DFT results

CuScSe2 (P4/mmm) by DFT-PBEsol -> lowest optical phonon frequency at Γ (imaginary shown as negative) -88.68 cm^-1
Ag2AuCoO4 (Pm) by DFT (LDA) -> net magnetization 0.0 μB/atom
FeCo2Sn4 (I4/mmm, #139) by DFT-PBEsol -> bulk modulus B 114 GPa
Mg6Ti2NbPb3 (C2/m, #12) by SevenNet-0 (machine-learned potential) -> ΔHf 0.1 eV per atom
K2NiSe2 (Immm) by LDA+U -> calculated Eg 1.0 eV
Zr2AuZn (Pmmm, #47) by AM05 -> calculated Eg 0.0 eV
CaPb3F8 (Pm-3m, #221) by optPBE-vdW -> bulk modulus B 71 GPa
LuInNb2O8 (Cm) by TASK -> hole effective mass (harmonic mean over directions) 3.166 m₀
HgCPN (P21/m, #11) by r2SCAN+rVV10 (remark: doubtful: the cell and its end members may not have kept one structure) -> mixing enthalpy with respect to P21/c HgCN2 and P21/c HgCP2 -210.3 meV atom⁻¹
LiNbTe2 (P63/mmc, #194) by DFT-PBEsol -> hole effective mass (harmonic mean over directions) 0.872 m₀, Hill shear modulus 36.18 GPa, modulus of elasticity (Hill average) 89.14 GPa, second-order elastic constant C11 114.9 GPa, second-order elastic constant C12 30.19 GPa
ReNiB2 (Amm2) by DFT-HSE06 -> bulk modulus B 339 GPa
Y4In2O (I4/mmm, #139) by HSE12 -> mean atomic volume 25 Å³ per atom
SrLaPt2Zn2 (P-3m1) by BLYP (remark: without LO-TO splitting) -> top zone-centre optical mode 174 cm^-1
Ag2ZnSiSSe3 (Cm, #8), -0.8% isotropic strain within the (100) plane by DFT-HSE06 -> calculated Eg 1.6 eV
orthorhombic LaLuO3, [100] axis strained uniaxially by -2% by DFT-r2SCAN -> E(ε) − E(0) 3.625 meV atom⁻¹, applied uniaxial stress (σ > 0 for tension) -3.931 GPa
RuPd3Al4 (Im-3m, #229) by DFT-r2SCAN -> ΔHf -0.9 eV per atom
Na2LiRhH6 (P-3m1), -0.8% biaxial strain in the (0001) plane by DFT-PBEsol (remark: without LO-TO splitting) -> top zone-centre optical mode 1895 cm^-1
KLaSeTe (R3m, #160) by DFT-r2SCAN -> mean atomic volume 36 Å³ per atom
IrRhCu2 (P4mm) by DFT (LDA) -> mean atomic volume 12 Å³ per atom
Hf3InN (Pm-3m, #221) by HISS -> lowest optical phonon frequency at Γ (imaginary shown as negative) -98.32 cm^-1
AsSe2S3F (P1, #1) by r2SCAN+D3(BJ) (remark: doubtful) -> εs 7
Zn2SeTe (R3m, #160) by evGW0@PBEsol -> calculated min. direct gap 1.564 eV; vs measured: ZnSe0.5Te0.5 (alloy, F-43m): band gap = 2.12 eV
InAl4P4As (R3m), +2% uniaxial strain along [1-100] by GFN1-xTB (tight binding) -> E(ε) − E(0) 2.366 meV atom⁻¹, applied uniaxial stress (σ > 0 for tension) 1.709 GPa
Cs2SrH4 (I4/mmm, #139) by DFT-PBEsol -> calculated Eg 2.6 eV
cubic BaTiO3 (Pm-3m, #221) by N12 -> mean atomic volume 12 Å³ per atom; vs measured: volume = 12.89 Å³/atom (diffraction)
Ba2MgP2 (Cmc21, #36) by DFT-PBEsol (remark: without LO-TO splitting) -> top zone-centre optical mode 290 cm^-1
MnRh (Pm-3m, #221) by optPBE-vdW -> ΔHf -0.2 eV per atom
BaIn2Ga2 (I4/mmm) by DFT-PBEsol -> ΔHf -0.4 eV per atom
V2C (P-31m, #162) by rSCAN -> ΔHf -0.6 eV per atom; vs measured: V2C (phase not stated): formation enthalpy = -0.50881 eV/atom (298 K)
La2Sc2Ge2N (I4/mmm, #139) by DFT-PBEsol -> lowest optical phonon frequency at Γ (imaginary shown as negative) 86.29 cm^-1, basal-plane resistivity due to electron-phonon scattering at room temperature 109.0 μΩ cm, e-ph resistivity at room temperature (I ∥ c) 103.8 μΩ cm, λep 0.371, average distance an electron travels between collisions at room temperature 2.362 nm
Rb2ZrBr6 (I4/m) by DFT (LDA) -> one-third of the trace of the high-frequency dielectric tensor 3.691, polarization-averaged long-wavelength refractive index 1.921, refractive index difference ne − no -0.005
TiNbC (I41md, #109) by r2SCAN+SOC -> DOS near EF (about ±0.4 eV) 0.632 states/eV per atom